DFT results

ScIn2AlN4 [Amm2], at 15 GPa
functional: DFT (r2SCAN)
cell parameter a: 3.313 angstrom
lattice parameter b: 6.760 angstrom
c-axis lattice parameter: 9.156 angstrom
volumetric mass density: 5.791 g/cm^3
average distance from each atom to its closest neighbor: 1.955 angstrom
distance from aluminum to the closest atom in its first coordination shell: 1.856 angstrom

CoSiSO2 [Pmc2_1], 4 GPa
functional: r2SCAN+rVV10
cell parameter a: 3.170 angstrom
lattice parameter b: 5.558 angstrom
c-axis lattice parameter: 6.304 angstrom
volumetric mass density: 4.517 g/cm^3
average distance from each atom to its closest neighbor: 1.856 angstrom
average Co-site bond length (4 nearest neighbors): 2.092 angstrom

Na2LiSb [F-43m]
functional: DFT (PBEsol)
cell parameter a: 7.127 angstrom
volumetric mass density: 3.205 g/cm^3
average distance from each atom to its closest neighbor: 3.086 angstrom

RbMgBi [P4/nmm], (110) in-plane biaxial strain of -2.25%
functional: hybrid DFT (HSE06)
cell parameter a: 4.948 angstrom
c-axis lattice parameter: 8.543 angstrom
volumetric mass density: 5.064 g/cm^3
average distance from each atom to its closest neighbor: 3.220 angstrom
distance from rubidium to the closest atom in its first coordination shell: 3.686 angstrom
largest Rb–ligand distance in the first coordination shell: 3.887 angstrom

In2AlAs2Sb [I-4m2], 6 GPa
functional: DFT (r2SCAN)
cell parameter a: 4.207 angstrom
c-axis lattice parameter: 17.71 angstrom
volumetric mass density: 5.597 g/cm^3
average distance from each atom to its closest neighbor: 2.530 angstrom
distance from arsenic to the closest atom in its first coordination shell: 2.436 angstrom
largest As–ligand distance in the first coordination shell: 2.583 angstrom

Ruddlesden-Popper Ba2SnO4 [I4/mmm], (001) in-plane biaxial strain of -0.8%
functional: DFT (r2SCAN)
cell parameter a: 4.125 angstrom
c-axis lattice parameter: 13.39 angstrom
volumetric mass density: 6.665 g/cm^3
average distance from each atom to its closest neighbor: 2.236 angstrom
distance from oxygen to the closest atom in its first coordination shell: 2.063 angstrom
largest O–ligand distance in the first coordination shell: 2.076 angstrom
experiment: Ba2SnO4 (I4/mmm): density = 6.4 g/cm³ (nanostructure, experimental, nanocrystalline powder, hydrostatic in toluene); unstrained Ba2SnO4 (I4/mmm): a = 4.146, c = 13.29 Å (powder X-ray diffraction)

KCdSbCl6 [P312]
functional: DFT (r2SCAN)
cell parameter a: 6.884 angstrom
c-axis lattice parameter: 6.789 angstrom
volumetric mass density: 2.896 g/cm^3
average distance from each atom to its closest neighbor: 2.703 angstrom
distance from chlorine to the closest atom in its first coordination shell: 2.643 angstrom
largest Cl–ligand distance in the first coordination shell: 2.672 angstrom

CO2 [P4_2/mnm], 6 GPa
functional: HSE06+D3
cell parameter a: 3.887 angstrom
c-axis lattice parameter: 4.415 angstrom
volumetric mass density: 2.192 g/cm^3
average distance from each atom to its closest neighbor: 1.159 angstrom
distance from oxygen to the closest atom in its first coordination shell: 1.159 angstrom
largest O–ligand distance in the first coordination shell: 1.159 angstrom
experiment: CO2 (solid, Pa-3) at ambient pressure: density = 1582 kg/m³ (183 K)

BeHgZnS3 [Imm2], +1.5% biaxial strain in the (100) plane
functional: DFT (r2SCAN)
cell parameter a: 3.696 angstrom
lattice parameter b: 3.804 angstrom
c-axis lattice parameter: 17.01 angstrom
volumetric mass density: 5.153 g/cm^3
average distance from each atom to its closest neighbor: 2.293 angstrom
distance from mercury to the closest atom in its first coordination shell: 2.557 angstrom

HfSnS2Se2 [Cm]
functional: r2SCAN+D3(BJ)
cell parameter a: 13.73 angstrom
lattice parameter b: 3.707 angstrom
c-axis lattice parameter: 6.517 angstrom
volumetric mass density: 5.851 g/cm^3
average distance from each atom to its closest neighbor: 2.578 angstrom
lattice angle β of the conventional cell: 117.3 degrees

8H-ZnS [P6_3mc]
functional: DFT (r2SCAN)
cell parameter a: 3.810 angstrom
c-axis lattice parameter: 24.91 angstrom
volumetric mass density: 4.134 g/cm^3
average distance from each atom to its closest neighbor: 2.333 angstrom
distance from zinc to the closest atom in its first coordination shell: 2.333 angstrom
largest Zn–ligand distance in the first coordination shell: 2.338 angstrom
experiment: a = 3.82, c = 24.96 Å (8H); ZnS (α, P63mc): density = 3.98 g/cm³ (300 K)

La6Cu3Ni [Amm2], -0.5% uniaxial strain parallel to [010]
functional: DFT (r2SCAN)
cell parameter a: 5.154 angstrom
lattice parameter b: 5.120 angstrom
c-axis lattice parameter: 20.25 angstrom
volumetric mass density: 6.729 g/cm^3
average distance from each atom to its closest neighbor: 3.063 angstrom
distance from nickel to the closest atom in its first coordination shell: 3.026 angstrom

Cd2HgZn2S5 [R3m]
functional: DFT (r2SCAN)
cell parameter a: 4.005 angstrom
c-axis lattice parameter: 49.87 angstrom
volumetric mass density: 5.152 g/cm^3
average distance from each atom to its closest neighbor: 2.418 angstrom

MgCdSn2As4 [I-4]
functional: DFT (r2SCAN)
cell parameter a: 6.118 angstrom
c-axis lattice parameter: 11.97 angstrom
volumetric mass density: 4.996 g/cm^3
average distance from each atom to its closest neighbor: 2.624 angstrom

Pb2SiGe3 [Cm]
functional: DFT (r2SCAN)
cell parameter a: 14.11 angstrom
lattice parameter b: 4.276 angstrom
c-axis lattice parameter: 6.111 angstrom
volumetric mass density: 6.574 g/cm^3
average distance from each atom to its closest neighbor: 2.511 angstrom
lattice angle β of the conventional cell: 115.2 degrees

Hf2PtS6 [P-3m1], -2% uniaxial strain parallel to [11-20]
functional: HSE06+D3
cell parameter a: 3.574 angstrom
c-axis lattice parameter: 17.39 angstrom
volumetric mass density: 6.506 g/cm^3
average distance from each atom to its closest neighbor: 2.466 angstrom
distance from sulfur to the closest atom in its first coordination shell: 2.372 angstrom
largest S–ligand distance in the first coordination shell: 2.530 angstrom

NaAgF6 [R-3m], 1.5 GPa
functional: hybrid DFT (HSE06)
cell parameter a: 7.413 angstrom
c-axis lattice parameter: 6.672 angstrom
volumetric mass density: 3.842 g/cm^3
average distance from each atom to its closest neighbor: 1.968 angstrom

Ti6PtPd [Pm-3]
functional: DFT (r2SCAN)
cell parameter a: 5.032 angstrom
volumetric mass density: 7.672 g/cm^3
average distance from each atom to its closest neighbor: 2.574 angstrom

Pt2SSe [P-4m2]
functional: hybrid DFT (HSE06)
cell parameter a: 3.592 angstrom
c-axis lattice parameter: 6.215 angstrom
volumetric mass density: 10.38 g/cm^3
average distance from each atom to its closest neighbor: 2.356 angstrom
distance from sulfur to the closest atom in its first coordination shell: 2.336 angstrom
largest S–ligand distance in the first coordination shell: 2.336 angstrom

CsRbY2Se4 [P-6m2]
functional: DFT (r2SCAN)
cell parameter a: 4.231 angstrom
c-axis lattice parameter: 16.32 angstrom
volumetric mass density: 4.674 g/cm^3
average distance from each atom to its closest neighbor: 3.050 angstrom

SrMg2As2O8 [R-3]
functional: DFT (r2SCAN)
cell parameter a: 4.986 angstrom
c-axis lattice parameter: 21.95 angstrom
volumetric mass density: 4.365 g/cm^3
average distance from each atom to its closest neighbor: 1.835 angstrom
mean interatomic distance between magnesium and its 6 nearest neighbouring atoms: 2.066 angstrom

PtSiS3 [C2/m]
functional: r2SCAN+rVV10
cell parameter a: 14.09 angstrom
lattice parameter b: 3.434 angstrom
c-axis lattice parameter: 9.153 angstrom
volumetric mass density: 5.079 g/cm^3
average distance from each atom to its closest neighbor: 2.183 angstrom
lattice angle β of the conventional cell: 109.4 degrees

SrAg2GaS4 [I-42m]
functional: DFT (r2SCAN)
cell parameter a: 6.811 angstrom
c-axis lattice parameter: 7.503 angstrom
volumetric mass density: 4.783 g/cm^3
average distance from each atom to its closest neighbor: 2.447 angstrom

RbRaF6 [Pm-3]
functional: DFT (r2SCAN)
cell parameter a: 5.194 angstrom
volumetric mass density: 5.042 g/cm^3
average distance from each atom to its closest neighbor: 2.261 angstrom
distance from radium to the closest atom in its first coordination shell: 2.791 angstrom
largest Ra–ligand distance in the first coordination shell: 2.791 angstrom

phi-AgIn2
functional: DFT (r2SCAN)
remark: doubtful: the k-mesh, or the interpolation on it, may be too coarse
cell parameter a: 6.853 angstrom
c-axis lattice parameter: 5.736 angstrom
average distance from each atom to its closest neighbor: 2.930 angstrom
experiment: a = 6.883, c = 5.615 Å (CuAl2 type)

Al3BN2P2 [P-4m2], (001) in-plane biaxial strain of +1.6%
functional: hybrid DFT (HSE06)
cell parameter a: 3.371 angstrom
c-axis lattice parameter: 9.154 angstrom
volumetric mass density: 2.901 g/cm^3
average distance from each atom to its closest neighbor: 1.966 angstrom
distance from aluminum to the closest atom in its first coordination shell: 1.934 angstrom
largest Al–ligand distance in the first coordination shell: 1.954 angstrom

LaAlSe2 [P2_1/m]
functional: DFT (r2SCAN)
cell parameter a: 6.022 angstrom
lattice parameter b: 4.164 angstrom
c-axis lattice parameter: 8.342 angstrom
volumetric mass density: 5.478 g/cm^3
average distance from each atom to its closest neighbor: 2.679 angstrom
lattice angle β of the conventional cell: 110.2 degrees

AgTeF6 [Fm-3m]
functional: DFT (r2SCAN)
cell parameter a: 8.602 angstrom
volumetric mass density: 3.647 g/cm^3
average distance from each atom to its closest neighbor: 2.028 angstrom
distance from fluorine to the closest atom in its first coordination shell: 1.987 angstrom
largest F–ligand distance in the first coordination shell: 1.987 angstrom

TiCl2 [R3m]
functional: HSE06+D3
cell parameter a: 3.220 angstrom
c-axis lattice parameter: 19.14 angstrom
volumetric mass density: 3.442 g/cm^3
average distance from each atom to its closest neighbor: 2.435 angstrom
experiment: TiCl2 (P-3m1): density = 3.13 g/cm³ (298 K)

CsKSeS [P3m1]
functional: DFT (r2SCAN)
cell parameter a: 5.270 angstrom
c-axis lattice parameter: 6.348 angstrom
volumetric mass density: 3.078 g/cm^3
average distance from each atom to its closest neighbor: 2.848 angstrom

Hf3Pt2SSe9 [P3m1]
functional: r2SCAN+rVV10
cell parameter a: 3.718 angstrom
c-axis lattice parameter: 29.57 angstrom
volumetric mass density: 7.826 g/cm^3
average distance from each atom to its closest neighbor: 2.588 angstrom
distance from hafnium to the closest atom in its first coordination shell: 2.550 angstrom
largest Hf–ligand distance in the first coordination shell: 2.675 angstrom

Cd6Zn2Se5Te3 [P3m1]
functional: DFT (r2SCAN)
cell parameter a: 4.362 angstrom
c-axis lattice parameter: 28.70 angstrom
volumetric mass density: 5.556 g/cm^3
average distance from each atom to its closest neighbor: 2.626 angstrom